crystal	space group	system	functional	remark	result	experimental value
LaY2BiSe4	P4/mmm, No. 123	-	LDA	-	density of states within about 0.4 eV of the Fermi level 0.509 states/eV per atom	-
TaMoSe4	P-6m2, No. 187	neutral H interstitial, 24-atom simulation cell	rev-vdW-DF2	-	density of states within about 0.4 eV of the Fermi level 0.270 states/eV per atom	-
CdI2-type SnSe2	-	nanosheet, 4L	PBE+D3	doubtful: the cell may not be fully relaxed	electron affinity 5.41 eV	SnSe2 (P-3m1): electron affinity = 5.18 eV (n-type)
CuAuSn	-	(001) film, about 13 Å thick ({001} on the underlying tetragonal axes), with Pb for the outermost Sn	GGA-PBE	doubtful	work function 4.07 eV	-
ordered Hf0.5Zr0.5Mo1.5W0.5	R3m, No. 160	-	SevenNet-0 (machine-learned potential)	-	formation energy -0.26 eV/atom	-
BN	P-6m2, No. 187	nanosheet, 1L nanosheet	SevenNet-0 (machine-learned potential)	doubtful: it includes the strain energy of another functional's geometry	formation energy -1.33 eV/atom	-
HfTa2Nb3N6	Pm, No. 6	neutral C interstitial, 24-atom simulation cell	GGA-PBEsol	-	density of states within about 0.4 eV of the Fermi level 0.237 states/eV per atom	-
wurtzite CdS	-	(11-20) slab, film thickness 8.4 Å	HSE	-	ionization potential 6.77 eV	CdS (P63mc): ionisation energy = 7.26 eV (photoemission)
TiCrC2	R-3m, No. 166	-	GGA-PBEsol	-	formation energy -0.45 eV/atom	-
PbAl2S4	Cccm, No. 66	neutral H interstitial, 28-atom simulation cell	HSE06@PBE	-	computed widest gap near the Fermi level 1.978 eV; computed gap between filled and empty levels 0.735 eV; net spin moment of the cell 1 μB; largest spin moment on one atom 0.113 μB	-
Au	Fm-3m	-	GGA-PBEsol	-	volume 17.0 Å³/atom	volume = 16.88 Å³/atom (293 K, diffraction)
Ni2B	I4/mcm	-	optB86b-vdW	-	density of states within about 0.4 eV of the Fermi level 0.610 states/eV per atom	-
Zr2Au	I4/mmm, No. 139	(100) slab, film thickness 8.3 Å	PET-MAD-S 1.6 (machine-learned potential)	-	surface energy 1.99 J/m2	-
CuAu-ordered GaP0.5As0.5	P-4m2, No. 115	neutral Ga monovacancy, 32-atom simulation cell	GGA-PBEsol	-	computed widest gap near the Fermi level 0.899 eV; computed gap between filled and empty levels 0.000 eV	undoped GaP0.5As0.5 (alloy, F-43m): band gap = 2.0 eV (300 K)
IrNiSi2	-	(010)-oriented film, ~12 Å thick, indexed on the ordered crystal's axes	GGA-PBE	-	lattice constant a 3.300 Å; lattice constant b 5.432 Å; mean distance to the nearest neighbour 2.329 Å; height between the outermost atoms 10.82 Å	-
Al2NP	P3m1	(11-20) surface, 15.7 Å film	GGA-PBEsol	-	ionization potential 4.94 eV	-
HfZrGe2O8	I-4	-	HSE06@PBE	-	computed widest gap near the Fermi level 5.891 eV; computed gap between filled and empty levels 5.891 eV	-
SnGe9Si2	P3m1	neutral Ge-on-Si antisite (site 1 of 2), 36-atom cell	SCAN	-	computed gap between filled and empty levels 0.000 eV	-
ordered SnSi1.5Ge1.5C	R3m, No. 160	(11-20) slab, film thickness 5.6 Å	LDA	-	density of states within about 0.2 eV of the Fermi level 0.304 states/eV per atom	-
LaCu2Ge2	I4/mmm	(100) surface, 4.2 Å film	GGA-PBE	-	surface energy 1.19 J/m2	-
hcp Pd	-	(10-10) slab, film thickness 4.7 Å	r²SCAN	doubtful: it includes the strain energy of another functional's geometry	surface energy 1.47 J/m2	Pd (fcc, Fm-3m): mean surface energy = 2.1 J/m²
La2PI2	P-3m1, No. 164	-	optB88-vdW	-	density of states within about 0.2 eV of the Fermi level 0.356 states/eV per atom	-
Ta2W	Fmmm	(100) surface, 6.4 Å film	GGA-PBEsol	-	surface energy 3.57 J/m2	-
SnHfGe2	R3m, No. 160	-	r²SCAN	doubtful: the average over energy may be far from the value at the Fermi level itself, and can even change the other way	density of states within about 0.4 eV of the Fermi level 0.152 states/eV per atom	-